CdBa₂H₆ (Fm-3m) by PBEsol+D3(BJ) => calculated energy gap 1.34 eV
In₂ZnS₂Te₂ (P1) by DFT-LDA => calculated energy gap 0.76 eV
Ba₄AsSe₂F (P2/m) by HSE => calculated energy gap 1.36 eV
ordered Ba₀.₇₅Sr₀.₂₅O (Pm-3m) by HSE => calculated energy gap 3.46 eV
Na2PdClBr3 (Amm2) by PBEsol+DMFT => calculated energy gap 1.08 eV
ZnBa₂TeO₆ (Fm-3m) by HSE => calculated energy gap 2.62 eV [measured: ZnBa2TeO6 (12-layer polytype, R-3m): band gap 3.52 eV (powder, UV-visible absorption)]
PdCo₃Si₄ (R3) by MS2 => calculated energy gap 0.00 eV
Ti₃C₂N (P-3m1), uniaxial [1-100] strain of +2.4%, laterally clamped by DFT-LDA => calculated energy gap 0.00 eV
ordered Cd₀.₅Zn₀.₅Te (P-4m2) by LAK => calculated energy gap 1.54 eV
TiMoGe2Si2 (Amm2) by AM05 => calculated energy gap 0.00 eV
In₃P₂Bi (I-4m2) by WC => calculated energy gap 0.00 eV
NbTiCN (P4mm) by r²SCAN => calculated energy gap 0.00 eV
KNaH4N2 (Pm) by DD-RSH-CAM => calculated energy gap 5.42 eV
MgAl2SnAs4 (I-42m) by optB86b-vdW => calculated energy gap 1.00 eV
chalcopyrite CuBSe₂ (I-42d), uniaxial strain ∥ [110]: +3% by GGA-PBEsol => calculated energy gap 1.19 eV
BaAuZn3 (I4mm) by HISS (remark: doubtful: it relaxed to a cell whose proportions differ from the given one's by over 8%) => calculated energy gap 0.00 eV